## Ca₂AlO₄ (I4/mmm)
r2SCAN results
volume: 11.4 Å³ per atom

## Ba3Zn3SbAs2H3 (R3)
r²SCAN+SOC results
volume: 21.6 Å³ per atom

## Sn₇C (Pmm2)
HSE06 results
volume: 29.3 Å³ per atom

## CsNaMg2Bi2 (P4mm)
PBEsol results
volume: 35.2 Å³ per atom

## Ta₂HfW₃ (Cmmm)
SOGGA11 results
volume: 17.7 Å³ per atom

## Li₃TaO₄ (C2/m), (001)-plane biaxial strain: +2%
r2SCAN results
volume: 9.6 Å³ per atom
experimental value: unstrained Li3TaO4 (C2/c): volume = 9.43 Å³/atom (293 K, diffraction)

## ZrTiZn (I4mm)
PET-MAD-S 1.6 (machine-learned potential) results
volume: 18.3 Å³ per atom

## Cd3ZnS3Te (P3m1), +3% biaxial strain in the (0001) plane
LDA results
volume: 25.9 Å³ per atom

## Sr4GeTeI2 (P2/m)
TM results
volume: 37.6 Å³ per atom

## Al₃BNP₃ (Cm)
HSE06 results
volume: 15.5 Å³ per atom

## PdNi2Al (P4/mmm), at 5 GPa
EAM (force field) results
volume: 12.9 Å³ per atom

## MgCd5S6 (Cm), -1.2% biaxial strain in the (010) plane
PET-MAD-S 1.6+D3(BJ) (machine-learned potential) results
volume: 24.2 Å³ per atom

## YBiO4 (P2/c)
r2SCAN results
volume: 13.2 Å³ per atom

## vacancy-ordered double perovskite Rb₂TiCl₆
PBEsol+SOC results
volume: 27.0 Å³ per atom
experimental value: volume = 27.13 Å³/atom (diffraction)

## LaRhH6 (R-3m)
PBEsol results
volume: 8.8 Å³ per atom

## half-Heusler TiIrAs
HSE06 results
volume: 16.9 Å³ per atom

## SrCaZnGa (F-43m)
SevenNet-0 (machine-learned potential) results
volume: 27.3 Å³ per atom

## Si₅C (P6̄m2), uniaxial [11̄00] strain of -1%
PBEsol results
volume: 16.4 Å³ per atom

## ScInCO (R3̄m)
LDA results
volume: 13.4 Å³ per atom

## BeO (Pm3̄n), at 15 gigapascals
PBEsol+D3(BJ) results
volume: 7.8 Å³ per atom
experimental value: BeO (P63mc) at ambient pressure: volume = 6.90 Å³/atom (diffraction)

## 2H-WSe2 (P63/mmc)
r²SCAN+D3(BJ) results
volume: 20.5 Å³ per atom
experimental value: volume = 20.15 Å³/atom (diffraction)

## Lu3GaInN5 (Imm2)
PET-OMat-S+D3(BJ) (machine-learned potential) results
volume: 12.5 Å³ per atom

## Y₄RuCo (I422)
MS0 results
volume: 24.1 Å³ per atom

## LiAuP2 (C2/m)
r2SCAN results
volume: 19.1 Å³ per atom

## LuHBrI (P6₃mc)
PET-MAD-S 1.6+D3(BJ) (machine-learned potential) results
volume: 22.7 Å³ per atom

## PdNiGe (P4/nmm), uniaxial [110] strain of +0.5%
r²SCAN+rVV10 results
volume: 13.4 Å³ per atom

## LaPtSi (Fdd2)
PBEsol results
volume: 21.6 Å³ per atom

## Ba₂SrLa₃Ca₆ (I4mm)
HSE12s results
volume: 47.4 Å³ per atom

## chalcopyrite MgSiAs₂
SevenNet-l3i5+D3(BJ) (machine-learned potential) results
volume: 23.1 Å³ per atom

## CaPdZn6 (P4/mmm)
LDA results
volume: 17.0 Å³ per atom

## TaFeCoPb (F-43m)
PBEsol results
volume: 14.7 Å³ per atom

## AgCu₂SbTe₄ (I4̄2m)
HSE06 results
volume: 29.8 Å³ per atom